Calculated properties

As measured, SiP2O7 (P63) has a volume of 11.48 Å³/atom (diffraction). Within PBE+D3(BJ), silicon pyrophosphate (SiP₂O₇) (P2₁/c) is found to have a volume of 9.6 Å³/atom.

In experiments on Li3PO4 (Pnma), the optical gap is 8.16 eV (single crystal, 293 K, optical absorption edge at K = 100 cm-1). lithium phosphate (Li₃PO₄) (I4/mmm) was studied in PBE+rVV10L, where its calculated smallest direct gap equals 3.417 eV.

Within MACE-MPA-0+D3(BJ) (machine-learned potential), AgH₄YO₄ (P2/m) is found to have a volume of 10.6 Å³/atom.

Measurements on unstrained CsGaTe2 (C2/c) find a volume of 38.40 Å³/atom (diffraction). Within PET-MAD-S 1.6 (machine-learned potential), CsGaTe₂ (C2/c) (-2% biaxial strain in the (010) plane) is found to have a volume of 39.1 Å³/atom.

Within CHGNet 0.3.0 (machine-learned potential), TiVO₄ (Pmmm) is found to have a bulk modulus of 184 GPa.

Within DFT (PBE), cubic tungsten trioxide (+1.5% biaxial strain in the (001) plane) is found to have an energy relative to the unstrained cell of 11.84 meV/atom and a mean in-plane stress, positive in tension of 8.872 GPa.

ordered Mg₀.₇₅Zn₀.₂₅S (P4/mmm) (at 6 GPa) was studied in DFT (PBE), where its volume equals 16.6 Å³/atom.

CoPdNi₂ (C2/m) was studied in DFT (PBE), where its shortest distance from Co to its first shell of neighbours equals 2.514 Å and its longest distance from Co to its first shell of neighbours equals 2.601 Å.

Within PET-OMat-S (machine-learned potential), a sheet of Nb4S3O5 is found to have a lowest optical phonon at the zone centre (negative if imaginary) of 108.2 cm⁻¹.

YV4Si2 (P42/mnm) was studied in DFT (PBE), where its largest spin moment on one atom equals 0.000 μB.

ordered Ba₀.₅Sr₀.₅HfO₃ (Cmmm) (+1.5% uniaxial strain along [100], other dimensions held) was studied in DFT (PBEsol), where its mean distance to the nearest neighbour equals 2.221 Å, its shortest distance from Ba to its first shell of neighbours equals 2.801 Å and its longest distance from Ba to its first shell of neighbours equals 3.115 Å.

Within r2SCAN meta-GGA, CaPb2 (P63/mmc) (-2% biaxial strain in the (0001) plane) is found to have a strain normal to the (0001) plane of 1.708 %.

Measurements on Al0.5In0.5N (alloy, wurtzite, P63mc) find an optical gap of 2.56 eV (film, sputtered on sapphire, degenerate n-type 10^20-10^21 cm-3, Burstein-Moss shifted). Within GW (G₀W₀@PBE), InAlN2 (P3m1) (-4.5% uniaxial strain along [0001]) is found to have a calculated smallest direct gap of 2.168 eV.

BaNi₄Sb₆ (C2/c) was studied in DFT (PBE), where its magnetic moment equals 0.00 μB/atom.

CuPt-ordered Ga₀.₅Al₀.₅As was studied in PET-OMat-S (machine-learned potential) (remark: without LO-TO splitting), where its highest zone-center phonon equals 348 cm-1.

Within revPBE, Mo₃NbN₄ (Cmmm) is found to have a density of states within about 0.2 eV of the Fermi level of 0.613 states/eV per atom.

Within DFT (PBEsol), Sr₃Zr₂SnO₉ (P4/mmm) (on the lattice of Sr3Ti2SnO9) is found to have a mean distance to the nearest neighbour of 2.133 Å and a mean distance from the Zr site to its 6 nearest neighbours of 1.983 Å.

Within HSEsol, lead zirconate (PbZrO₃) (Pm3̄m) (at 5 GPa) is found to have a calculated band gap of 3.41 eV.

Measurements on InN (Fm-3m) find a bulk modulus of 163 GPa (rock-salt, high-pressure phase, zero-pressure value, energy-dispersive XRD). rock-salt InN (Fm-3m) was studied in GFN1-xTB (tight binding), where its bulk modulus equals 123 GPa.

Within PBE+D3(BJ), ordered InSe₀.₅S₀.₅ (P6̄m2) (-1.5% uniaxial strain along [11-20], other dimensions held) is found to have a calculated smallest direct gap of 0.616 eV.

Within PET-OMat-S (machine-learned potential), ordered Ta₀.₂₅Nb₀.₇₅C (Cmmm) is found to have a shear modulus (Hill average) of 161.1 GPa and a Young's modulus (Hill average) of 408.3 GPa.

Within r2SCAN meta-GGA, ordered Hf₀.₈Zr₀.₂N (Immm) (+1% biaxial strain in the (001) plane) is found to have a density of states within about 0.2 eV of the Fermi level of 0.283 states/eV per atom, an energy relative to the unstrained cell of 3.520 meV/atom and a mean in-plane stress, positive in tension of 5.135 GPa.

SnSi₁₁ (P4̄m2) (+1% biaxial strain in the (001) plane) was studied in PET-OMat-S (machine-learned potential), where its energy relative to the unstrained cell equals 1.917 meV/atom and its mean in-plane stress, positive in tension equals 1.391 GPa.

In the lab, unstrained Mo5B2Si (I4/mcm) shows a volume of 12.47 Å³/atom (diffraction). Mo5B2Si (I4/mcm) (+1.2% biaxial strain in the (001) plane) was studied in MACE-MPA-0 (machine-learned potential), where its volume equals 12.7 Å³/atom.

A nanosheet of WTaS₂Te₂ was studied in DFT (PBEsol), where its formation energy equals -0.53 eV/atom.

ZrSSe (P3m1) (on the lattice of SnSSe) was studied in HSE06 hybrid DFT, where its calculated smallest direct gap equals 1.900 eV.

Within PBE+U, KZnCoF₆ (C2/m) is found to have a volume of 15.5 Å³/atom.

Within DFT (PBEsol), Pb₃Ge₂Se₅ (R3̄m) (at 0.5 GPa) is found to have a change in volume of -0.848 %.

A nanosheet of antimony trisulfide (Sb₂S₃) (+1.6% uniaxial strain along a shortest lattice vector, other dimensions held) was studied in SCAN, where its electron affinity equals 5.34 eV.

TaWMo2S8 (P3m1) was studied in PBE+D3(BJ), where its formation energy equals -1.02 eV/atom.

ordered Hf₀.₂₅Zr₀.₇₅S₂ (Cmmm) was studied in HSE06 hybrid DFT, where its calculated smallest direct gap equals 0.450 eV.

ordered In₀.₅Al₀.₅P₀.₅Sb₀.₅ (P3m1) was studied in DFT (PBE), where its volume equals 28.4 Å³/atom.